At the AM05 level, In2AlSb3 (Imm2) (remark: doubtful: the gap is so narrow that the bands may be inverted) shows a CBM effective mass of 0.02 m₀.

At the DFT (r2SCAN) level, Hf3TiBi2As2 (P-3m1) (P-3m1 order with 50% unlike pairs) shows a ρ of 10.96 g/cm³, a mean nearest-neighbour (NN) spacing of 2.708 angstrom, a cell parameter a of 3.903 angstrom and a cell parameter along the c axis of 26.44 angstrom.

According to hybrid DFT (HSE06), Zr3TaC2 (Pm) has a computed electronic band gap of 0.00 eV.

At the DFT (PBEsol) level, KCN5O2 (Cc, monoclinic) (-1.5% (001) biaxial strain, out-of-plane dimension fixed) shows an elastic strain energy of 1.291 meV per atom and a mean in-plane normal stress in the tension-positive convention of -0.591 GPa.

According to rev-vdW-DF2, Cu2SO4 (dicopper sulfate) (P2/c, monoclinic) has an orientationally averaged effective hole mass (harmonic average) of 1.769 m₀.

At the PET-OMat-S (machine-learned potential) level, HfTiRu3 (P4mm, tetragonal) shows a cell volume per atom of 15.7 Å³/atom.

As measured, MnC2N2S2 (C2/m) has an ordered moment of 4.02 μB (for Mn, 1.5 K, neutron powder diffraction). At the DFT (LDA) level, MnC2N2S2 (C2/m, monoclinic) (up-up-down magnetic order) shows a maximum local spin moment of 4.120 Bohr magnetons and a relative total energy (ferromagnetic start = 0) of -89.85 meV per Mn atom.

At the hybrid DFT (HSE06) level, YScAlN3 (Imm2, orthorhombic) shows a computed electronic band gap of 1.60 eV.

According to hybrid DFT (HSE06), Li2BeSiTe4 (Fmm2, orthorhombic) has a computed electronic band gap of 1.53 eV.

According to r²SCAN+D3(BJ), TaPt2Se3Te3 (Cm, monoclinic) (pressurized to 2 GPa) has a computed electronic band gap of 0.00 eV.

According to DFT (r2SCAN), Zr4HfAlN6 (C2/m) has a cell volume per atom of 12.9 Å³/atom.

At the DFT (PBEsol) level, Li8Pb (I4/mmm, tetragonal) shows a ρ of 2.486 g/cm³, a mean nearest-neighbour (NN) spacing of 2.809 angstrom, a cell parameter a of 8.707 angstrom, a cell parameter along the c axis of 4.629 angstrom and a Pb-site bond length averaged over the 12 nearest neighbours of 2.967 angstrom.

At the SCAN level, HfCuSiAs (P4/nmm, tetragonal) (+2.25% shear, axes [001] and [100]) shows an electronic DOS in a window of about ±0.2 eV centered on the Fermi energy of 0.163 states/eV per atom.

According to DFT (r2SCAN), BeSiSb2 (Amm2, orthorhombic) has a ΔHf of 0.10 eV/atom.

At the r²SCAN+rVV10 level, HfMoVS6 (P312, trigonal) shows an electronic DOS in a window of about ±0.2 eV centered on the Fermi energy of 0.514 states/eV per atom, a DOS spin polarization near EF of 97.68 % and a maximum local spin moment of 1.497 Bohr magnetons.

According to PET-OMat-S+D3(BJ) (machine-learned potential), Ga4AlAsN6 (R3, rhombohedral) has a ΔHf of -0.45 eV/atom.